{"compound": "SiGe", "space_group": "P3m1", "method": "PBEsol", "K0 [GPa]": 81}
{"compound": "Ni3O2", "space_group": "R-3m, No. 166", "method": "PBEsol", "average volume per atom [Å³/atom]": 10.8}
{"compound": "AgCuNiSn", "space_group": "Pmm2, No. 25", "system": "uniaxially strained by +3% along [001], zero transverse strain", "method": "vdW-DF-C09", "density of states within about 0.2 eV of the Fermi energy [states/eV per atom]": 0.449}
{"compound": "Cu", "space_group": "Fm-3m", "method": "PBE", "elastic modulus C44 [GPa]": 78.46, "experiment": "C44 = 75.4 GPa (cubic, single crystal, 298 K)"}
{"compound": "NiCu3", "space_group": "Cmmm", "system": "at 1.5 GPa", "method": "AM05", "average volume per atom [Å³/atom]": 10.9}
{"compound": "β-AuTi3", "space_group": "Pm-3n, No. 223", "system": "ε_biax = +1.6% in the (001) plane", "method": "SCAN", "average volume per atom [Å³/atom]": 16.4, "experiment": "unstrained AuTi3 (Pm-3n): volume = 16.54 Å³/atom (diffraction)"}
{"compound": "CoFeMn2", "space_group": "Pmm2, No. 25", "system": "ε_[001] = +2%, uniaxial", "method": "PBEsol", "remark": "doubtful", "density of states within about 0.2 eV of the Fermi energy [states/eV per atom]": 1.115, "average electron speed at the Fermi level [10⁵ m/s]": 2.811, "total energy per atom referenced to zero strain [meV atom⁻¹]": 5.599, "uniaxial stress (tension positive) [GPa]": 8.742}
{"compound": "ordered Ge0.4Si0.6", "space_group": "C2/m, No. 12", "method": "PBEsol", "directional harmonic mean hole mass ⟨1/mh*⟩⁻¹ [m_0]": 0.165}
{"compound": "full-Heusler AlCo2Fe", "method": "PBE", "magnetization M [μB/atom]": 1.25, "experiment": "saturation moment per atom = 1.3 μB (Heusler)"}
{"compound": "B2 PdZr", "method": "r2SCAN", "density of states within about 0.2 eV of the Fermi energy [states/eV per atom]": 1.119, "average electron speed at the Fermi level [10⁵ m/s]": 4.964}
{"compound": "B82 InNi2", "method": "PBEsol", "remark": "doubtful", "density of states within about 0.2 eV of the Fermi energy [states/eV per atom]": 0.621}
{"compound": "ordered Sc0.5Ga0.5N", "space_group": "P4/mmm, No. 123", "system": "ε_biax = -0.5% in the (100) plane", "method": "PBEsol", "total energy per atom referenced to zero strain [meV atom⁻¹]": 0.870, "average of the two in-plane principal stresses (tension taken as positive) [GPa]": -2.365}
{"compound": "MoNb", "space_group": "Pm-3m, No. 221", "method": "PET-MAD-S 1.6 (machine-learned potential)", "average volume per atom [Å³/atom]": 16.9}
{"compound": "pyrite O2Ti", "system": "8 GPa", "method": "optB88-vdW", "directional harmonic mean hole mass ⟨1/mh*⟩⁻¹ [m_0]": 0.750, "experiment": "O2Ti (anatase, I41/amd) at ambient pressure: hole mass = 0.8 m_e"}
{"compound": "S5TaV", "space_group": "Pm, No. 6", "system": "7.5 GPa", "method": "LDA", "average volume per atom [Å³/atom]": 16.4}
{"compound": "ordered Mo0.5W0.5S2", "system": "nanosheet", "method": "LAK", "ionization energy [eV]": 6.06}